{"compound": "Cs₂CaMg₂Te₄", "space_group": "#12", "method": "PET-OMat-S (machine-learned potential)", "volume [A^3/atom]": 39}
{"compound": "Al₂B₆N₅P₃", "space_group": "#156", "method": "MACE-MPA-0 (machine-learned potential)", "volume [A^3/atom]": 9}
{"compound": "Mo₃SSe₅", "space_group": "#8", "system": "(001) in-plane biaxial strain of +1.5%", "method": "r2SCAN+D3(BJ)", "volume [A^3/atom]": 21}
{"compound": "IrAg₇", "space_group": "#225", "method": "mBEEF", "volume [A^3/atom]": 17}
{"compound": "Hf3Zr3NiSb2", "space_group": "P-62m", "method": "r2SCAN+rVV10", "volume [A^3/atom]": 21}
{"compound": "VH₄", "space_group": "#66", "method": "LDA", "volume [A^3/atom]": 5}
{"compound": "Ti₂RuNi₂Al₅", "space_group": "#123", "method": "PET-OMat-S (machine-learned potential)", "volume [A^3/atom]": 14}
{"compound": "calcium scandium oxide", "space_group": "#62", "measured": "volume = 12.20 Å³/atom (diffraction)", "method": "r2SCAN", "volume [A^3/atom]": 12}
{"compound": "HfTiW₂Si₂", "space_group": "#38", "method": "r2SCAN", "volume [A^3/atom]": 16}
{"compound": "ordered HgSe₀.₇₅Te₀.₂₅", "space_group": "#160", "system": "(0001) in-plane biaxial strain of +1%", "method": "OFR2", "volume [A^3/atom]": 31}
{"compound": "ZrAgSn", "space_group": "P-62m", "method": "r2SCAN", "volume [A^3/atom]": 21}
{"compound": "SrP", "space_group": "#12", "measured": "SrP (P-62m): volume = 28.14 Å³/atom (diffraction)", "method": "r2SCAN", "volume [A^3/atom]": 31}
{"compound": "thortveitite-type manganese(II) diarsenate", "system": "↑↓↑↓ spin stacking of (001) planes", "measured": "Mn2As2O7 (C2/m): volume = 12.57 Å³/atom (295 K, diffraction)", "method": "r2SCAN", "volume [A^3/atom]": 13}
{"compound": "Cd₅ZnS₃Se₃", "space_group": "#156", "method": "SevenNet-l3i5 (machine-learned potential)", "volume [A^3/atom]": 27}
{"compound": "Hg4ZnSeTe4", "space_group": "R3m", "system": "+1% uniaxial strain along [0001]", "method": "PBEsol", "volume [A^3/atom]": 32}
{"compound": "Sr₂UZnO₆", "space_group": "#225", "method": "PBEsol+U", "volume [A^3/atom]": 14}
{"compound": "Ge4Si5C3", "space_group": "P3m1", "system": "-0.8% biaxial strain in the (0001) plane", "method": "MACE-MPA-0 (machine-learned potential)", "volume [A^3/atom]": 16}
{"compound": "carbon dioxide", "space_group": "#15", "measured": "CO2 (Pa-3): volume = 14.82 Å³/atom (150 K, diffraction)", "method": "optPBE-vdW", "volume [A^3/atom]": 16}
{"compound": "BaSr₂CaSb₂O", "space_group": "#107", "method": "MACE-MPA-0 (machine-learned potential)", "volume [A^3/atom]": 31}
{"compound": "β-silver aluminium oxide", "system": "+1% [010] uniaxial strain", "measured": "unstrained AgAlO2 (Pna21): volume = 12.73 Å³/atom (diffraction)", "method": "PET-MAD-S 1.6+D3(BJ) (machine-learned potential)", "volume [A^3/atom]": 13}
{"compound": "Cd₄Bi₂O", "space_group": "#139", "method": "r2SCAN", "volume [A^3/atom]": 24}
{"compound": "moly disulfide", "space_group": "#187", "system": "(0001) in-plane biaxial strain of -1.5%", "measured": "unstrained MoS2 (R3m): volume = 17.73 Å³/atom (diffraction)", "method": "r2SCAN+D3(BJ)", "volume [A^3/atom]": 18}
{"compound": "SrLa₂Cu₃Ag₃", "space_group": "#189", "method": "PBEsol", "volume [A^3/atom]": 22}
{"compound": "Nb₃Ru", "space_group": "#63", "system": "(001) in-plane biaxial strain of +1%", "method": "r2SCAN", "volume [A^3/atom]": 17}
{"compound": "beta-CoGa", "system": "under an applied pressure of 20 GPa", "measured": "CoGa (Pm-3m) at ambient pressure: volume = 11.92 Å³/atom (diffraction)", "method": "r2SCAN+SOC", "volume [A^3/atom]": 11}
{"compound": "Sn₄Ge₄SeSTe₆", "space_group": "#2", "method": "PBEsol", "volume [A^3/atom]": 27}
{"compound": "ordered CoGa₀.₈Al₀.₂", "space_group": "#123", "system": "-0.75% [110] uniaxial strain", "method": "r2SCAN+rVV10", "volume [A^3/atom]": 11}
{"compound": "MgSc₂SiN₄", "space_group": "#121", "method": "PBEsol", "volume [A^3/atom]": 13}
{"compound": "ScAgO₂", "space_group": "#156", "method": "HSE06", "volume [A^3/atom]": 13}
{"compound": "InSeCl", "space_group": "Pmmn", "method": "rev-vdW-DF2", "volume [A^3/atom]": 26}
{"compound": "PbSnTeSe", "space_group": "#25", "method": "MS-B86bl", "volume [A^3/atom]": 32}
{"compound": "RbCl2", "space_group": "I4/mmm", "system": "+1.5% biaxial strain in the (110) plane", "method": "HISS", "volume [A^3/atom]": 40}